Calculations on orthorhombic ScMg2SbN4 (Pmn21, #31) with GW (G0W0@PBEsol) yield a calculated energy gap of 3.49 eV.
Calculations on monoclinic C6H3F3 (C2/c, #15) with r2SCAN+D3(BJ) yield a calculated lowest direct bandgap of 4.821 eV.
Calculations on orthorhombic Al5P2Bi3 (Imm2, #44) with GGA-PBEsol yield an electronic density of states near the Fermi level (within about 0.2 eV) of 0.036 states/eV per atom.
Calculations on tetragonal CaO2 (I4/mmm, #139) with AM05 yield a mean atomic volume of 12.3 Å^3/atom.
Calculations on orthorhombic PtNbSi (Imma, #74) with r2SCAN meta-GGA yield a mean atomic volume of 15.0 Å^3/atom. As measured, PtNbSi (Pnma) has a volume of 15.00 Å³/atom (diffraction).
With rev-vdW-DF2, we obtain for Ga4TeSe3 (P63mc) (+1% uniaxial strain along [1-100]) an elastic strain energy of 0.511 meV/atom and a stress along the uniaxial loading direction (positive for tension) of 0.701 GPa.
Calculations on orthorhombic ZnTa2 (Fmmm, #69) with GGA-PBEsol yield an optical reflectivity at a wavelength of 589 nm of 54.58 %, a n(589 nm) of 3.010, a k (589 nm) of 3.229, a n(193 nm) of 1.563 and a k (193 nm) of 2.592.
Calculations on D019 SnTi3 (P63/mmc, #194) with HSE06 hybrid DFT yield a calculated energy gap of 0.00 eV.
Calculations on tetragonal CoCdC4N4Se4 (I-4, #82) with evGW@r2SCAN yield a calculated energy gap of 4.75 eV.
With r2SCAN meta-GGA, we obtain for tetragonal Al4Ir5Mn (P4/mmm, #123) a net magnetic moment μ of 0.45 μ_B/atom.
With optPBE-vdW, we obtain for orthorhombic Al8Cu3PtRu4 (Amm2, #38) a mean atomic volume of 13.7 Å^3/atom.
With MACE-MPA-0 (machine-learned potential), we obtain for orthorhombic AlGa6N3As4 (Imm2, #44) a mean atomic volume of 17.9 Å^3/atom.